DFT results

We ran r²SCAN on Ga4AlN5 (space group I-4m2) (at 4 GPa) and found that its volume is 11.0 Å³/atom.

We ran MACE-MPA-0 (machine-learned potential) on Al5NAs4 (space group Imm2) and found that its volume is 20.4 Å³/atom.

We ran GGA-PBEsol on IrAgZn4Si2 (space group P-6m2) and found that its volume is 15.1 Å³/atom.

We ran PET-OMat-S (machine-learned potential) on ordered Pt2Ge0.5Si0.5 (space group P4/mmm) and found that its volume is 16.4 Å³/atom.

When Au3NbSeS2Te (space group Cm) is calculated with HISS, the volume is 27.6 Å³/atom.

When β-Ga2O3 ((001) in-plane biaxial strain of +2%) is calculated with GFN1-xTB (tight binding), the volume is 11.5 Å³/atom. Measurements on unstrained Ga2O3 (C2/m) find a volume of 10.44 Å³/atom (273 K, diffraction).

We ran r²SCAN on Zr5VC2N4 (space group P-6m2) and found that its volume is 11.8 Å³/atom.

When Pd7Cd (space group Fm-3m) (ε_[110] = +2.4%, uniaxial) is calculated with HSE, the volume is 15.4 Å³/atom.

When H-phase Ti2AlC is calculated with HSE, the volume is 13.7 Å³/atom.

When rock-salt YN (space group Fm-3m) (+0.5% biaxial strain in the (001) plane) is calculated with GGA-PBEsol, the volume is 14.4 Å³/atom. As measured, unstrained YN (Fm-3m) has a volume of 14.50 Å³/atom (diffraction).

When CaAgZnSi2 (space group I-4m2) is calculated with rev-vdW-DF2, the volume is 18.4 Å³/atom.

We ran MACE-MPA-0 (machine-learned potential) on SrAg3Al2 (space group P6/mmm) and found that its volume is 21.4 Å³/atom.

When In2GaAlP4 (space group P3m1) (at 8 GPa) is calculated with GGA-PBEsol, the volume is 20.8 Å³/atom.

We ran PET-OMat-S (machine-learned potential) on ordered PbS0.25Se0.5Te0.25 (space group R3m) ((11-20) in-plane biaxial strain of -1.5%) and found that its volume is 30.0 Å³/atom.

We ran GGA-PBEsol on Ti4ZnSiC2 (space group P-6m2) and found that its volume is 13.0 Å³/atom.

We ran HISS on Pt2AuHg3 (space group P4/mmm) (at 3 GPa) and found that its volume is 17.7 Å³/atom.

When Sr2AlSbO6 (space group I4/m) is calculated with PET-MAD-S 1.6 (machine-learned potential), the volume is 11.8 Å³/atom.

When AgAlTe2 (space group Pmn21) ((100) in-plane biaxial strain of -0.8%) is calculated with PET-OMat-S (machine-learned potential), the volume is 31.6 Å³/atom. Measurements on unstrained AgAlTe2 (I-42d) find a volume of 29.31 Å³/atom (diffraction).

When NaAgAl2S2Te2 (space group C2) is calculated with r2SCAN+D3(BJ)-ATM, the volume is 25.8 Å³/atom.

We ran mBEEF on Ga2SbSe (space group R-3m) and found that its volume is 21.9 Å³/atom.

We ran GGA-PBEsol on Mg3O2Se (space group Immm) and found that its volume is 13.1 Å³/atom.

We ran HSE on ordered Hf0.5Ti0.5Ru (space group Fm-3m) ((001) in-plane biaxial strain of -1.2%) and found that its volume is 15.3 Å³/atom.

We ran HSE06+D3(BJ) on ordered AlPSe0.5S2.5 (space group Cm) and found that its volume is 21.7 Å³/atom.

We ran GGA-PBEsol on SrPdGe3 (space group Fmm2) and found that its volume is 20.2 Å³/atom.

We ran HSE on PtAg3 (space group Pm-3m) (at 8 GPa) and found that its volume is 15.9 Å³/atom.

When Al4N3Sb (space group Cm) is calculated with SOGGA11, the volume is 14.8 Å³/atom.

We ran r2SCAN0 on AgCuIn2S2Te2 (space group C2) and found that its volume is 27.0 Å³/atom.

When PbHfO3 (space group Cm) is calculated with GGA-PBEsol, the volume is 14.1 Å³/atom. As measured, PbHfO3 (Pbam) has a volume of 14.12 Å³/atom (diffraction).

We ran WC on ordered Mg0.2Cd0.4Zn0.4Se (space group Imm2) and found that its volume is 26.0 Å³/atom.

We ran GGA-PBEsol on ZnAl2SeTe3 (space group P1) (-2.25% uniaxial strain along [001]) and found that its volume is 28.0 Å³/atom.

We ran r²SCAN on ZnGeN2 (space group I-42d) ((001) in-plane biaxial strain of -0.5%) and found that its volume is 11.3 Å³/atom. As measured, unstrained ZnGeN2 (Pna21) has a volume of 11.40 Å³/atom (diffraction).

We ran PET-OMat-S+D3(BJ) (machine-learned potential) on CaBi2ZrO6 (space group R3) (at 6 GPa) and found that its volume is 14.1 Å³/atom.